HSE06@PBE gives MoSeTe (space group P6̄m2, no. 187) (biaxial ε∥ = +1.2%, (0001) plane) a theoretical smallest direct gap of 1.012 eV.

WC gives ordered ZnGa₀.₅Al₁.₅O₄ (space group R3̄m, no. 166) a theoretical smallest direct gap of 3.583 eV.

HSE06@PBE gives AlInO₃ (space group R3, no. 146) (biaxial ε∥ = +1.5%, (0001) plane) a theoretical smallest direct gap of 3.926 eV.

Experiment gives Mg2Si (Fm-3m) a smallest direct gap of 2.1 eV (fluorite, Γ15 to Γ1 transition, from optical spectra). HSE06 predicts that Mg2Si (space group Fm-3m) has a theoretical smallest direct gap of 2.587 eV.

Experimentally, SiO2 (P42/mnm) has an optical gap of 8.75 eV (single crystal, 290 K, optical absorption threshold). PBE+D3(BJ) predicts that SiO₂ (silicon(IV) oxide) (space group I4̄, no. 82) has a theoretical smallest direct gap of 7.305 eV.

When Sc2O3 (Ia-3) is measured, the band gap is 6.0 eV (approximate). HSE06 predicts that Sc₂O₃ (scandium sesquioxide) (space group C2/m, no. 12) has a theoretical smallest direct gap of 5.713 eV.

When BaTiO3 (P4mm) is measured, the smallest direct gap is 3.05 eV (298 K, optical absorption). GW (G0W0@LDA) predicts that rhombohedral barium metatitanate has a theoretical smallest direct gap of 4.304 eV.

GW (G0W0@PBEsol) gives ordered Mg₀.₅Zn₀.₅Te (space group P4̄m2, no. 115) (biaxial ε∥ = +2.4%, (110) plane) a theoretical smallest direct gap of 2.199 eV.

PBE gives ScLiS₂ (space group P6̄m2, no. 187) a theoretical smallest direct gap of 1.067 eV.

HSE06@PBE predicts that NaLiSe2 (space group P63/mmc) has a theoretical smallest direct gap of 1.359 eV.

Measurements on unstrained AlP (F-43m) find a smallest direct gap of 3.6 eV (298 K). PBE gives AlP (space group R-3m) (on the lattice of GaP) a theoretical smallest direct gap of 0.749 eV.

PBE predicts that NbTaO₅ (space group Pmn2₁, no. 31) (uniaxially strained by +3% along [001]) has a theoretical smallest direct gap of 2.605 eV.

GW (G0W0@PBE) gives CaHBr (calcium hydride bromide) (space group P4/nmm, no. 129) (biaxial ε∥ = +1%, (001) plane) a theoretical smallest direct gap of 6.097 eV.

PBEsol predicts that Zn₆Te₅S (space group P31m, no. 157) has a theoretical smallest direct gap of 1.061 eV.

revPBE+D3(BJ) predicts that a 2D form of SbInSe₂Te (ε_biax = +1% in plane) has a theoretical smallest direct gap of 0.149 eV.

PBEsol predicts that ordered Hf₀.₅Zr₀.₅O₂ (space group P4̄m2, no. 115) (under uniaxial strain of -1.5% in the [001] direction, other dimensions fixed) has a theoretical smallest direct gap of 4.172 eV.